Q: What does PBE+D3(BJ) give for a two-dimensional structure of Bi4Se5Te in C2/m, no. 12 (2 monolayers)?
A: The calculated smallest direct gap is 0.542 eV.

Q: What does MACE-MPA-0 (machine-learned potential) give for the PdPt5Ge3(010) surface in Amm2, no. 38 (17.3 Å slab)?
A: The surface energy γ is 1.2 J/m2.

Task: estimate the MACE-MPA-0 (machine-learned potential) result for NaLiNb2O6 in R3m.
Answer: formation energy -2.6 eV/atom

Task: estimate the PBE result for the CdZnSe2(11-20) surface in P3m1, no. 156 (4.2 Å slab).
Answer: conduction band minimum below the vacuum level 3.6 eV

Task: estimate the rev-vdW-DF2 result for a two-dimensional structure of CoSb2Te4 in R-3m, no. 166 (number of layers: 1).
Answer: vacuum work function 4.2 eV

Q: What does PBE give for an As atom occupying a S lattice site (As_S) (site 1 of 2) in a sheet of Hf3S4Se2 (1/12 substitution)?
A: The vacuum work function is 5.9 eV.

Task: estimate the PBE result for the TaPbS2(11-20) surface in P6_3/mmc, no. 194 (6.6 Å slab).
Answer: vacuum work function 4.1 eV

Q: What does PBE give for a W atom occupying a Ta lattice site (W_Ta) in TaNbRu2 in P4/mmm, no. 123 (1/8 substitution)?
A: The substitutional energy is 1.2 eV.

Q: What does PET-OMAD-S+D3(BJ) (machine-learned potential) give for AlIn3As2Sb2 in Fmm2, no. 42?
A: The formation energy is -0.1 eV/atom.

Task: estimate the optB86b-vdW result for the CoNiSi2(001) surface in P2_1, no. 4 (17.9 Å slab) (remark: doubtful: it includes the strain energy of another functional's geometry).
Answer: surface energy γ 1.6 J/m2

Q: What does r2SCAN give for the TiS2(110) surface in I-42d, no. 122 (9.6 Å slab) (remark: doubtful: the cells may differ in a second way, such as a distortion that only some of them made, so their differences needn't come from the stated change)?
A: The conduction band minimum below the vacuum level is 5.3 eV.

Q: What does PBE give for the Ga2AlNAs2(100) surface in I-4m2, no. 119 (7.6 Å slab)?
A: The vacuum work function is 4.7 eV.

Q: What does PBE give for Ta2V3Si in P6_3/mmc, no. 194?
A: The formation energy is -0.3 eV/atom.

Task: estimate the PW91 result for the fcc Pd(001) surface (15.5 Å slab).
Answer: average DOS within approximately ±0.2 eV of the Fermi level 2.146 states/eV per atom

In experiments on MoSe2 (P63/mmc), the electron mass is 0.8 m_e (monolayer).
Task: estimate the LDA result for 3R-MoSe2 in R3m.
Answer: m_e* 0.54 m₀

In the lab, CaSe (Fm-3m) shows a smallest direct gap of 4.9 eV.
Q: What does HSE06@PBE give for B1 CaSe?
A: The calculated smallest direct gap is 4.173 eV.